DFT results

We ran MACE-MPA-0 (machine-learned potential) on Zr2ZnN (P63/mmc) and found that its atomic volume is 16.2 Å^3/atom. We ran PET-OMat-S (machine-learned potential) on MgAgGaSe3 (Cm) and found that its atomic volume is 26.3 Å^3/atom. When half-Heusler ZrRhSb is calculated with DFT (PBEsol), the atomic volume is 20.4 Å^3/atom. We ran r2SCAN meta-GGA on ordered Sc0.6Al0.4N (Immm) and found that its atomic volume is 10.2 Å^3/atom. When SrAg3Ga (I4mm) is calculated with r2SCAN+SOC, the atomic volume is 22.7 Å^3/atom. We ran r2SCAN meta-GGA on W3Rh5 (Amm2) and found that its atomic volume is 14.3 Å^3/atom. When ordered Mg0.5Zn0.5O (P-4m2) is calculated with rigid-ion Morse (force field), the atomic volume is 11.9 Å^3/atom. When MgO (Fm-3m) (+2.4% biaxial strain in the (110) plane) is calculated with vdW-DF-cx, the atomic volume is 10.1 Å^3/atom. Experimentally, unstrained MgO (Fm-3m) has a volume of 9.44 Å³/atom (diffraction). We ran r2SCAN meta-GGA on CaAg2SiS4 (I-42m) and found that its atomic volume is 23.0 Å^3/atom. We ran PET-MAD-S 1.6 (machine-learned potential) on AlBNSb (Pmm2) and found that its atomic volume is 14.6 Å^3/atom. When HfCo2Si2 (I4/mmm) is calculated with r2SCAN meta-GGA, the atomic volume is 13.1 Å^3/atom. We ran MACE-MPA-0 (machine-learned potential) on PbSn4S5 (R-3m) and found that its atomic volume is 25.5 Å^3/atom. We ran rVV10 on HfPt2S6 (R-3) and found that its atomic volume is 20.8 Å^3/atom. When calcium dioxide (C2/c) is calculated with r2SCAN+D3(BJ)-ATM, the atomic volume is 12.2 Å^3/atom. We ran SOGGA on Ga4Al2N4SbP (Cm) (-1.5% biaxial strain in the (100) plane) and found that its atomic volume is 14.0 Å^3/atom. We ran PET-OMat-S (machine-learned potential) on ordered SnS1.75Se0.25 (R3m) (under an applied pressure of 4.5 GPa) and found that its atomic volume is 22.5 Å^3/atom. When gamma-magnesium orthogermanate (+2.4% uniaxial strain parallel to [001]) is calculated with rigid-ion Morse (force field), the atomic volume is 10.5 Å^3/atom. As measured, unstrained Mg2GeO4 (Fd-3m) has a volume of 10.01 Å³/atom (diffraction). We ran PBEsol+D3(BJ) on Tl4As3Bi (P-43m) and found that its atomic volume is 31.3 Å^3/atom. When KMgSb (P4/nmm) is calculated with r2SCAN meta-GGA, the atomic volume is 32.0 Å^3/atom. When KMgSb (P4/nmm) is measured, the volume is 31.65 Å³/atom (diffraction). When HfScZn2 (Fm-3m) is calculated with HSE06 hybrid DFT, the atomic volume is 18.4 Å^3/atom. We ran DFT-LDA on MgZnSe2 (R-3m) (-1.2% biaxial strain in the (10-10) plane) and found that its atomic volume is 18.8 Å^3/atom. We ran PET-OMAD-S (machine-learned potential) on Ca2ZnAl (Cmcm) and found that its atomic volume is 24.1 Å^3/atom. When CuAuAg4 (C2/m) is calculated with DFT (PBEsol), the atomic volume is 15.9 Å^3/atom. We ran DFT (PBEsol) on CaNi2As2 (P-3m1) and found that its atomic volume is 17.5 Å^3/atom.